Computed values

[BEEF-vdW] monoclinic MgHgZn2Te4 in Cm, #8: volume = 33.3 Å³ per atom
[HSE12s] Sr2ScO4 in I4/mmm: elastic constant C44 = 41.84 GPa, Poisson's ratio (Hill average) = 0.294, longitudinal speed of sound in a polycrystal = 6.446 km/s, transverse speed of sound in a polycrystal = 3.479 km/s, elastic Debye temperature = 470.2 K
[rev-vdW-DF2] rhombohedral hafnium diselenide in R-3m, #166, (0001) plane strained biaxially by -1.5%: energy relative to the unstrained cell = 5.084 meV/atom, mean in-plane stress, positive in tension = -2.123 GPa
[HSE06] orthorhombic Rb2TlI3 in Immm, #71, (001) plane strained biaxially by +0.75%: lowest optical phonon at the zone centre (negative if imaginary) = 10.56 cm⁻¹
[PET-OMat-S+D3(BJ) (machine-learned potential)] rhombohedral ScInAl2N4 in R-3m, #166, pressurized to 10 GPa: volume = 9.7 Å³ per atom
[PBE0] rhombohedral CsYSeTe in R3m, #160, with the lattice vectors of CsAcSeTe: theoretical smallest direct gap = 3.548 eV
[LDA] chalcopyrite silver aluminum selenide, pressurized to 2 GPa: theoretical smallest direct gap = 1.089 eV [measured: AgAlSe2 (I-42d) at ambient pressure: band gap 2.5 eV]
[HSE06] monoclinic LuBiO4 in P2/c, #13 (remark: doubtful): energy of formation = -1.98 eV per atom
[AM05] orthorhombic In4PNSb2 in Amm2, #38: volume = 27.3 Å³ per atom
[PBEsol] trigonal In4GaAlAs6 in P3m1, #156: volume = 26.3 Å³ per atom
[r2SCAN] tetragonal Fr2WOCl5 in I4mm, #107, (001) plane strained biaxially by +2%: lattice constant a = 7.393 Å, lattice constant c = 10.58 Å, density = 4.726 g/cm³, mean distance to the nearest neighbour = 2.553 Å, strain normal to the (001) plane = -1.811 %
[PBEsol] BeHgMnTe3 in Imm2 (remark: not the ground state): shear modulus (Hill average) = 16.53 GPa, Young's modulus (Hill average) = 44.46 GPa, largest spin moment on one atom = 4.296 μB, Poisson's ratio (Hill average) = 0.345, longitudinal speed of sound in a polycrystal = 3.336 km/s, transverse speed of sound in a polycrystal = 1.623 km/s
[r2SCAN+SOC] orthorhombic Ta2WB4 in Immm, #71: volume = 10.1 Å³ per atom
[r2SCAN] orthorhombic ZnAlPO in Pca21, #29 (remark: without LO-TO splitting): top optical phonon = 642 cm⁻¹
[LDA] tetragonal sodium aluminate in I-42d, #122: energy of formation = -2.90 eV per atom [measured: NaAlO2 (Pna21): formation enthalpy -1136 kJ/mol (298 K)]
[optPBE-vdW] monoclinic Zr4V3CrGe4 in C2/m, #12, pressurized to 10 GPa: volume = 16.0 Å³ per atom
[r2SCAN] tetragonal NiAgZn5 in P4/mmm, #123: volume = 14.7 Å³ per atom
[PBEsol] rhombohedral Hg3Zn2SeTe4 in R3m, #160: lowest optical phonon at the zone centre (negative if imaginary) = 18.07 cm⁻¹
[r2SCAN] tetragonal HfNbSi2As2 in P4mm, #99: resistivity times mean free path, ρλ (along c) = 61.94 10⁻¹⁶ Ω m²
[LDA] rhombohedral BaTl2As2 in R-3m, #166 (remark: doubtful: it includes the strain energy of another functional's geometry): energy of formation = -0.42 eV per atom
[SevenNet-0 (machine-learned potential)] monoclinic YScN2 in C2/m, #12: shear modulus (Hill average) = 100.0 GPa, Young's modulus (Hill average) = 254.2 GPa, Poisson's ratio (Hill average) = 0.271, longitudinal speed of sound in a polycrystal = 7.919 km/s, transverse speed of sound in a polycrystal = 4.438 km/s, elastic Debye temperature = 621.7 K
[r2SCAN] monoclinic Lu3ScC2F4 in Cm, #8 (remark: doubtful: two programs disagree under PBEsol): volume = 14.8 Å³ per atom
[PBEsol] rhombohedral In3Al2Sb2As3 in R3m, #160, -1% [1-100] uniaxial strain: lowest optical phonon at the zone centre (negative if imaginary) = 27.83 cm⁻¹
[HSE06] orthorhombic SrMgAgAl2 in Imm2, #44, with the lattice vectors of SrMgInAl2: density of states within about 0.2 eV of the Fermi level = 0.425 states/eV per atom
[LDA] tetragonal NiFe2ZnN in P4/mmm, #123: net moment = 0.81 μB per atom
[rVV10] W2Sn2SSe7 in P3m1: energy of formation = -0.19 eV per atom
[optB88-vdW] monoclinic Ga4PSb3 in Cm, #8, (001) plane strained biaxially by -0.8%: density of states within about 0.2 eV of the Fermi level = 0.037 states/eV per atom
[MACE-MPA-0 (machine-learned potential)] hexagonal Ca2Cu2AsSb in P-6m2, #187, (10-10) plane strained biaxially by +2.4%: lowest optical phonon at the zone centre (negative if imaginary) = 60.17 cm⁻¹
[PBEsol] cubic Pb4GeSn3 in P-43m, #215: bulk modulus = 36 GPa
[PBEsol] Cd2Hg2SSe2Te in Amm2: density = 6.755 g/cm³, mean distance to the nearest neighbour = 2.612 Å, lattice constant a = 4.348 Å, lattice constant b = 8.719 Å, lattice constant c = 12.24 Å, mean distance from the Hg site to its 4 nearest neighbours = 2.675 Å
[HSEsol] orthorhombic InAlAsSb in P2221, #17: volume = 27.9 Å³ per atom
[HSE06+D3(BJ)] AgGaP2Se2S4 in P1: bulk modulus = 38 GPa